Calculated properties

Formula	Symmetry	System	measured	Functional	Average volume per atom [Å³/atom]
Bi3InS6	R3m	+4.5% biaxial strain in the (0001) plane	-	LDA	24.3
Sr2PtH4	I4/mmm	-	-	PET-OMat-S (machine-learned potential)	14.9
ordered PbSe0.25Te0.75	No. 123	-	-	r2SCAN+rVV10	32.9
Zn2GaAl3O8	R-3m	-1.2% biaxial strain in the (0001) plane	-	r²SCAN	9.5
Y2AlSi2	No. 71	-	volume 20.17 Å³/atom (diffraction)	HSE06	20.2
MgAl2SnO6	R3	+0.5% biaxial strain in the (0001) plane	-	MACE-MPA-0 (machine-learned potential)	10.2
Ti2AgAl3	Cmmm	-1.5% biaxial strain in the (010) plane	-	TM	15.6
Ga6PAs2Sb3	P3m1	-	-	PET-MAD-S 1.6 (machine-learned potential)	25.4
Mo3Rh2Pt	No. 156	-	-	HSE06	14.7
ZrIr2Zn	No. 225	-	-	SOGGA	15.3
AgCuSc2S4	I-42m	-	-	SevenNet-l3i5 (machine-learned potential)	23.0
ordered In0.2Al0.8As0.4P0.6	No. 160	-	-	GFN1-xTB (tight binding)	22.3
Ag4SnSb	P4/mmm	-	-	r2SCAN+SOC	20.4
Sc3Te2Se	No. 164	-1.5% uniaxial strain along [0001]	-	r²SCAN	23.6
ordered Zr0.5Ti0.5Si	No. 11	-	-	PET-OMat-S (machine-learned potential)	16.4
Ra2AuInO4	No. 123	+1.5% biaxial strain in the (110) plane	-	PET-MAD-S 1.6 (machine-learned potential)	19.7